Simulation summary

Calculations on Pb<sub>2</sub>HfZrO<sub>6</sub> (P4/mmm, no. 123) (at the lattice parameters of Ba<sub>2</sub>HfZrO<sub>6</sub>) with HSE yield a theoretical minimum direct band gap of 3.474 eV.
Calculations on InAl2BN4 (Cm) (at 6 GPa) with GGA-PBEsol yield a mean atomic volume of 9.4 Å^3/atom.
Calculations on BaSc2ZrO6 (P4/mmm) with r²SCAN yield a theoretical band-gap energy of 1.61 eV.
Calculations on θ-CuGa<sub>2</sub> (P4/mmm, no. 123) (biaxially strained by -2.25% in the (001) plane, cell otherwise fixed) with GGA-PBEsol yield a wavenumber of the lowest-lying optical phonon at the Brillouin zone centre (negative if imaginary) of 75.05 cm-1.
Calculations on BeGeCTe (I212121) (-2.4% uniaxial strain along [100]) with GGA-PBEsol yield a mean density of states in a window of roughly ±0.2 eV centred on E<sub>F</sub> of 0.169 states/eV per atom, an energy relative to the unstrained structure of 2.592 meV per atom and a uniaxial stress (tension positive) of -1.895 GPa.
With GGA-PBE, we obtain for indium orthoniobate (Cmmm, no. 65) a mean atomic volume of 12.7 Å^3/atom. As measured, InNbO4 (P2/c) has a volume of 11.96 Å³/atom (diffraction).
Calculations on LaMnSi2 (Cmcm) with DFT-LDA yield a mean density of states in a window of roughly ±0.2 eV centred on E<sub>F</sub> of 0.548 states/eV per atom, a spin polarisation in the vicinity of the Fermi level of -21.79 % and a highest spin moment of any atom of 1.630 Bohr magnetons. Experimentally, it has an ordered moment of 2.07 μB (for Mn, 2 K, neutron powder diffraction).
Calculations on NbW (R-3m, no. 166) (at 12 GPa) with PET-MAD-S 1.6 (machine-learned potential) yield a mean atomic volume of 16.3 Å^3/atom.
With GGA-PBE, we obtain for Ru2Co2PtAl5 (P4mm) (-2.4% uniaxial strain along [001]) a total magnetic moment per atom of 0.03 μ_B/atom.
Calculations on MgZnAl<sub>4</sub>O<sub>8</sub> (F-43m, no. 216) with GGA-PBE yield a theoretical minimum direct band gap of 4.269 eV.
With rev-vdW-DF2, we obtain for hexagonal GST147 (biaxially strained by +1% in the (0001) plane, cell otherwise fixed) an energy relative to the unstrained structure of 1.867 meV per atom and a mean in-plane stress (negative in compression) of 0.937 GPa.
Calculations on Rh2FeSn (Fm-3m) with GGA-PBEsol yield a mass density of 10.76 g/cm³, a nearest-neighbor distance averaged over all atoms of 2.672 Å, a length of lattice vector a of 6.170 Å and an avg. NN distance at the Rh site (8 neighbors) of 2.672 Å.
With MEAM (force field), we obtain for Fe6CoNi5 (P4/mmm) (remark: without LO-TO splitting) a highest optical phonon frequency at Γ of 270 cm-1.
With GGA-PBEsol, we obtain for a 2D sheet of S4 V1 W1 (biaxial strain ε_∥ = +1.6%) an E<sub>vac</sub> − E<sub>F</sub> of 5.95 eV.
With DFT-LDA, we obtain for Sr<sub>2</sub>TiMnO<sub>6</sub> (P4/mmm, no. 123) ([110]–[001] shear strain: +4.5%) (remark: not the ground state) a total magnetic moment per atom of 0.30 μ_B/atom.
With r²SCAN, we obtain for HfZrTiN<sub>3</sub> (P3m1, no. 156) (+0.8% (0001) biaxial strain) a mean density of states in a window of roughly ±0.4 eV centred on E<sub>F</sub> of 0.347 states/eV per atom, an energy relative to the unstrained structure of 2.173 meV per atom and a mean in-plane stress (negative in compression) of 4.023 GPa.
Calculations on CSiO4 (Cmmm) with MACE-MPA-0 (machine-learned potential) (remark: doubtful: it relaxed to a cell whose proportions differ from the given one's by over 8%) yield an enthalpy of formation of -1.05 eV per atom.
With rev-vdW-DF2, we obtain for 2H-WTe2 (P63/mmc) (-1.5% biaxial strain in the (0001) plane) a mean atomic volume of 25.1 Å^3/atom.
Calculations on ordered Zr<sub>0.5</sub>Ti<sub>0.5</sub>N (R-3m, no. 166) (+1.6% (0001) biaxial strain) with GGA-PBEsol yield a length of lattice vector a of 3.156 Å, a cell parameter along the c axis of 14.96 Å, a mass density of 6.452 g/cm³, a nearest-neighbor distance averaged over all atoms of 2.187 Å, a shortest Zr nearest-neighbour distance of 2.253 Å and a longest Zr–neighbour distance in the first coordination sphere of 2.253 Å.
With r²SCAN, we obtain for WAg (Pmma, no. 51) an enthalpy of formation of 0.73 eV per atom.
With GGA-PBEsol, we obtain for paraelectric lithium metatantalate (at 4 GPa) a theoretical minimum direct band gap of 3.388 eV. In experiments on LiTaO3 (R3c) at ambient pressure, the smallest direct gap is 4.9 eV (298 K).
Calculations on ScSbSe2Te (R3m) with r2SCAN+rVV10 yield a mean atomic volume of 27.3 Å^3/atom.
Calculations on MgAg<sub>2</sub> (Fd-3m, no. 227) with EAM (force field) yield a bulk modulus of 79 GPa.
With WC, we obtain for TiMo (R-3m, no. 166) a mean atomic volume of 15.8 Å^3/atom.